{"formula": "CdHgS₂", "sg": "I4̄2d, no. 122", "xc": "r²SCAN", "atomic volume [Å^3/atom]": 25.7}
{"formula": "NbW₃Si₈", "sg": "Pmmm, no. 47", "xc": "MS-PBEl", "atomic volume [Å^3/atom]": 13.7}
{"formula": "CaY₂O₄", "sg": "Cmcm, no. 63", "xc": "r²SCAN+D3(BJ)", "atomic volume [Å^3/atom]": 13.9}
{"formula": "NbMoPd", "sg": "P4/nmm, no. 129", "case": "+2% biaxial strain in the (001) plane", "xc": "CHGNet 0.3.0 (machine-learned potential)", "atomic volume [Å^3/atom]": 16.6}
{"formula": "HfZr3Pd2", "sg": "P4mm", "xc": "LDA", "atomic volume [Å^3/atom]": 18.8}
{"formula": "Cd5Se4Te", "sg": "R3m", "xc": "Stillinger-Weber (force field)", "atomic volume [Å^3/atom]": 28.9}
{"formula": "orthorhombic CuGeO₃", "case": "-1% uniaxial strain along [010]", "xc": "HSE06+D3(BJ)", "remark": "not the ground state", "atomic volume [Å^3/atom]": 11.7, "expt.": "unstrained CuGeO3 (Pmma): volume 11.98 Å³/atom (diffraction)"}
{"formula": "Cd₃Zn₃S₂Te₄", "sg": "Cm, no. 8", "case": "+1.5% biaxial strain in the (001) plane", "xc": "r²SCAN+D3(BJ)-ATM", "atomic volume [Å^3/atom]": 28.6}
{"formula": "Li₂BaCaSb₂", "sg": "P3̄m1, no. 164", "xc": "HSEsol+SOC", "atomic volume [Å^3/atom]": 27.1}
{"formula": "CaHgO₂", "sg": "R3̄m, no. 166", "xc": "GGA-PBEsol", "atomic volume [Å^3/atom]": 17.0}
{"formula": "MgCu₄In", "sg": "F4̄3m, no. 216", "xc": "r²SCAN", "atomic volume [Å^3/atom]": 14.2}
{"formula": "SnSi₄C", "sg": "Cm, no. 8", "xc": "HSE", "atomic volume [Å^3/atom]": 18.6}
{"formula": "Ruddlesden-Popper Ba2SnO4", "sg": "I4/mmm", "case": "+4.5% uniaxial strain along [100]", "xc": "PET-MAD-S 1.6 (machine-learned potential)", "atomic volume [Å^3/atom]": 16.9, "expt.": "unstrained Ba2SnO4 (I4/mmm): volume 16.17 Å³/atom (diffraction)"}
{"formula": "Ti2As2TeSe", "sg": "Imm2", "xc": "r²SCAN+SOC", "atomic volume [Å^3/atom]": 19.2}
{"formula": "Ta₂Ru₃In", "sg": "P4/mmm, no. 123", "xc": "r²SCAN+rVV10", "atomic volume [Å^3/atom]": 15.8}
{"formula": "SrRh2Ge2", "sg": "I4/mmm", "xc": "SevenNet-0 (machine-learned potential)", "atomic volume [Å^3/atom]": 19.6}